Si₄TiV(010) surface in P2/c, no. 13, 16.9 Å thick layer; PBE; work function φ 3.8 eV
TaN in P-62m, (10-10) surface, 7.5 Å film; PBEsol; work function φ 4.4 eV [experiment: TaN (phase not stated): work function = 4.3 eV (film, approximate, gate metal)]
GeSi₃TaTi(100) surface in C2, no. 5, 6.4 Å thick layer; RPBE; work function φ 4.1 eV
4H-Ag(0001) surface, 16.5 Å thick layer; PBE+rVV10L; work function φ 4.5 eV [experiment: Ag (phase not stated): work function = 4.3 eV (vacuum work function)]
MnP-type GeNi(100) surface, 5.3 Å thick layer; PBEsol; work function φ 4.5 eV
TiMo in Cmmm, (010) surface, 7.0 Å film; PBE; work function φ 4.7 eV
Co2PtNi2 in R3m, (11-20) surface, 5.1 Å film; r2SCAN; work function φ 4.6 eV
AgIn in C2/m, (100) surface, 7.2 Å film; PBEsol (remark: doubtful: the k-mesh, or the interpolation on it, may be too coarse); work function φ 4.3 eV
Bi₂In₂Ni₃(001) surface in C2/m, no. 12, 5.1 Å thick layer; PBEsol; work function φ 4.2 eV
AgCoSi₄(11-20) surface in R-3m, no. 166, 5.7 Å thick layer; PBE; work function φ 4.8 eV
InLi₅Tl(11-20) surface in R3m, no. 160, 11.4 Å thick layer; WC; work function φ 3.5 eV
ordered Sn₀.₅Ge₀.₅(010) surface in Imm2, no. 44, 21.5-Å-thick slab passivated with hydrogen; LDA; work function φ 4.0 eV
D019 Mg₀.₂₅Cd₀.₇₅(0001) surface, 10.1 Å thick layer; PBE; work function φ 4.0 eV
ThCr2Si2-type Co₂LaP₂(101) surface, 3.5 Å thick layer; PBEsol; work function φ 4.5 eV
CN₄Zr₅(110) surface in I4/mmm, no. 139, 9.2 Å thick layer; LDA; work function φ 2.9 eV
HNi, (001) film, approx. thickness 9 Å, Li instead of the outermost Ni; LDA; work function φ 3.2 eV
MnNiTe₂(10-10) surface in P-3m1, no. 164, 10.4 Å thick layer; MS2 (remark: doubtful); work function φ 4.8 eV
Te₂W, tellurium-site antimony (Sb_{Te}) in a sheet, +1% in-plane biaxial strain, 7.14% Sb doping; LDA (remark: doubtful); work function φ 4.9 eV
β-BMn(001) surface, 8.1 Å thick layer; rev-vdW-DF2; work function φ 5.1 eV
TaReSi4 in C2/m, (110) surface, 9.0 Å film; vdW-DF2; work function φ 4.9 eV
BiSbTe₃, bismuth-site tin (Sn_{Bi}) in a sheet, 1/4 substitution; HSEsol (remark: doubtful); work function φ 5.3 eV
O₄RuTi(010) surface in Cmmm, no. 65, 13.3 Å thick layer; r2SCAN (remark: doubtful); work function φ 6.1 eV
CuSSe(100) surface in Pca2₁, no. 29, 9.0 Å thick layer; WC; work function φ 5.2 eV
Pd2GeSi in P21/m, (010) surface, 7.0 Å film; PBE; work function φ 4.5 eV
AlN₄Ti₃(11-20) surface in P3m1, no. 156, 4.8 Å thick layer; PBEsol; work function φ 3.4 eV
graphite (C) in P63/mmc, sheet, 2 layers; r2SCAN; work function φ 4.3 eV [experiment: C (graphene monolayer, P63/mmc): work function = 4.4 eV (monolayer, UPS)]
SrPtGe3 in I4mm, (100) surface, 9.0 Å film; PBEsol; work function φ 4.0 eV
ordered Ta₀.₂₅Nb₀.₇₅(110) surface in Fm-3m, no. 225, 9.4 Å thick layer; r2SCAN+rVV10; work function φ 4.8 eV
Ag₂Li(0001) surface in P-3m1, no. 164, 13.6 Å thick layer; PBE; work function φ 4.0 eV
CoCuSi₂(010) surface in Pmc2₁, no. 26, 17.0 Å thick layer; PBEsol; work function φ 4.1 eV
FeCoSi4 in R-3m, (11-20) surface, 5.7 Å film; PBE (remark: doubtful); work function φ 4.8 eV
Sn4Ge3 in C2/m, (001) surface, 12.3 Å film; PBEsol; work function φ 4.1 eV